- GeIBr2 in C2/m, #12, at 1 GPa: HSE06+D3 unit-cell parameter a 6.908 angstrom, unit cell dimension b 11.47 angstrom, c-axis length 7.810 angstrom, D_calc 4.106 g/cm^3, average nearest-neighbor distance 2.339 angstrom, minimum first-shell distance around Ge 2.291 angstrom
- AlB7N8 in Imm2: r2SCAN+D3(BJ) unit-cell parameter a 2.569 angstrom, unit cell dimension b 26.62 angstrom, c-axis length 4.516 angstrom, D_calc 2.309 g/cm^3, average nearest-neighbor distance 1.472 angstrom
- C6H4N2Se in P2_1/c, #14, at 3 GPa: r2SCAN+D3(BJ) unit-cell parameter a 7.368 angstrom, unit cell dimension b 7.059 angstrom, c-axis length 10.79 angstrom, D_calc 2.289 g/cm^3, average nearest-neighbor distance 1.194 angstrom, minimum first-shell distance around C 1.078 angstrom
- C6H4BCl3N2Se in C2/m, #12, at 1.5 GPa: r2SCAN+D3(BJ) unit-cell parameter a 14.96 angstrom, unit cell dimension b 6.816 angstrom, c-axis length 9.789 angstrom, D_calc 2.270 g/cm^3, average nearest-neighbor distance 1.343 angstrom, minimum first-shell distance around C 1.076 angstrom; vs experiment: C6H4BCl3N2Se (C2/m): a = 15.302, b = 7.259, c = 10.037 Å (single crystal, single-crystal X-ray diffraction, on the paper's own axes)
- La2Fe17 in R-3m, #166, -1% biaxial strain in the (0001) plane: PBEsol unit-cell parameter a 8.272 angstrom, c-axis length 12.29 angstrom, D_calc 8.392 g/cm^3, average nearest-neighbor distance 2.431 angstrom, minimum first-shell distance around Fe 2.310 angstrom, maximum distance from Fe to its first-shell neighbors 2.649 angstrom
- ordered ZnSiP0.5SbAs0.5 in P1, #1: HSE06 unit-cell parameter a 5.747 angstrom, unit cell dimension b 5.835 angstrom, c-axis length 6.973 angstrom, D_calc 4.689 g/cm^3, average nearest-neighbor distance 2.403 angstrom
- CoCu3Al6 in P3m1, #156, -1.5% uniaxial strain along [1-100]: r²SCAN unit-cell parameter a 4.039 angstrom, c-axis length 9.840 angstrom, D_calc 4.867 g/cm^3, average nearest-neighbor distance 2.411 angstrom, minimum first-shell distance around Co 2.362 angstrom, maximum distance from Co to its first-shell neighbors 2.763 angstrom
- Au4In3Sb3 in P3m1, #156, -1% biaxial strain in the (0001) plane: r²SCAN unit-cell parameter a 4.539 angstrom, c-axis length 13.45 angstrom, D_calc 10.36 g/cm^3, average nearest-neighbor distance 2.819 angstrom, minimum first-shell distance around Au 2.776 angstrom, maximum distance from Au to its first-shell neighbors 3.097 angstrom
- In2AlN2As in P3m1, #156, -1% biaxial strain in the (0001) plane: r²SCAN unit-cell parameter a 3.611 angstrom, c-axis length 18.38 angstrom, D_calc 5.753 g/cm^3, average nearest-neighbor distance 2.113 angstrom, minimum first-shell distance around As 2.341 angstrom, maximum distance from As to its first-shell neighbors 2.665 angstrom
- ordered Si0.5Ge0.375Sn0.125 in Amm2, #38: HSE06 unit-cell parameter a 3.998 angstrom, unit cell dimension b 8.023 angstrom, c-axis length 11.34 angstrom, D_calc 4.099 g/cm^3, average nearest-neighbor distance 2.426 angstrom, minimum first-shell distance around Sn 2.536 angstrom
- Au3Ni4 in C2/m, #12, no spin: r²SCAN unit-cell parameter a 8.135 angstrom, unit cell dimension b 3.888 angstrom, c-axis length 6.099 angstrom, D_calc 14.51 g/cm^3, average nearest-neighbor distance 2.540 angstrom
- Nb2C in P-3m1, #164: r²SCAN unit-cell parameter a 3.133 angstrom, c-axis length 4.983 angstrom, D_calc 7.753 g/cm^3, average nearest-neighbor distance 2.197 angstrom; vs experiment: a = 3.122, c = 4.964 Å (Mo2C type), density 7.85 g/cm³ (Mo2C type, x-ray)
- W2Mo2NbCrC6 in Cm, #8, -2.4% biaxial strain in the (001) plane: r²SCAN unit-cell parameter a 5.680 angstrom, unit cell dimension b 5.482 angstrom, c-axis length 7.792 angstrom, D_calc 10.81 g/cm^3, average nearest-neighbor distance 2.139 angstrom, minimum first-shell distance around W 2.154 angstrom
- V3Mo5 in P4/mmm: r²SCAN unit-cell parameter a 3.088 angstrom, c-axis length 12.33 angstrom, D_calc 8.928 g/cm^3, average nearest-neighbor distance 2.668 angstrom
- ordered CuIn0.5Ga0.5O2 in R-3m, #166: HSE06 unit-cell parameter a 3.144 angstrom, c-axis length 69.25 angstrom, D_calc 6.315 g/cm^3, average nearest-neighbor distance 1.908 angstrom
- ordered Sn2Ge0.5Si0.5C in Pm, #6, +1.5% uniaxial strain along [100]: r²SCAN unit-cell parameter a 6.538 angstrom, unit cell dimension b 3.920 angstrom, c-axis length 7.068 angstrom, D_calc 5.496 g/cm^3, average nearest-neighbor distance 2.143 angstrom, minimum first-shell distance around Sn 2.269 angstrom
- InCr5S8 in C2/m, #12: PBEsol unit-cell parameter a 17.63 angstrom, unit cell dimension b 3.416 angstrom, c-axis length 8.439 angstrom, D_calc 4.269 g/cm^3, average nearest-neighbor distance 2.396 angstrom, conventional unit cell angle β 104.9 °
- Pr2Zr2O5S2 in I4/mmm, -3% biaxial strain in the (001) plane: PBEsol unit-cell parameter a 3.844 angstrom, c-axis length 24.59 angstrom, D_calc 5.562 g/cm^3, average nearest-neighbor distance 2.251 angstrom, minimum first-shell distance around O 1.962 angstrom, maximum distance from O to its first-shell neighbors 2.035 angstrom
- BaLuP2O8 in P-3m1, #164: r²SCAN unit-cell parameter a 5.357 angstrom, c-axis length 7.565 angstrom, D_calc 4.436 g/cm^3, average nearest-neighbor distance 1.698 angstrom, minimum first-shell distance around O 1.530 angstrom, maximum distance from O to its first-shell neighbors 1.534 angstrom
- Ag3AsSe3 in R3c, #161, -1.5% biaxial strain in the (0001) plane: r²SCAN unit-cell parameter a 11.20 angstrom, c-axis length 9.222 angstrom, D_calc 6.320 g/cm^3, average nearest-neighbor distance 2.480 angstrom, minimum first-shell distance around Ag 2.546 angstrom, maximum distance from Ag to its first-shell neighbors 2.849 angstrom; vs experiment: unstrained Ag3AsSe3 (R3c): a = 11.299, c = 8.759 Å (diffraction)
- Ni7Si in Fm-3m, #225, -1.2% uniaxial strain along [111]: PBEsol unit-cell parameter a 6.911 angstrom, D_calc 8.835 g/cm^3, average nearest-neighbor distance 2.431 angstrom, minimum first-shell distance around Ni 2.431 angstrom, maximum distance from Ni to its first-shell neighbors 2.456 angstrom, average transverse strain 0.316 %
- Mg3Y3Au2Cu in P-62m, -1.2% biaxial strain in the (11-20) plane: r²SCAN unit-cell parameter a 7.542 angstrom, c-axis length 3.958 angstrom, D_calc 6.705 g/cm^3, average nearest-neighbor distance 2.848 angstrom, minimum first-shell distance around Cu 2.678 angstrom, maximum distance from Cu to its first-shell neighbors 2.699 angstrom
- Ta5VPt2 in P-4m2, #115, no spin: PBEsol unit-cell parameter a 5.107 angstrom, c-axis length 5.031 angstrom, D_calc 17.03 g/cm^3, average nearest-neighbor distance 2.606 angstrom
- K2SI3Br3 in Fmm2, #42, +0.8% biaxial strain in the (001) plane: HSE06 unit-cell parameter a 10.80 angstrom, unit cell dimension b 11.08 angstrom, c-axis length 10.88 angstrom, D_calc 3.728 g/cm^3, average nearest-neighbor distance 2.851 angstrom, minimum first-shell distance around I 2.647 angstrom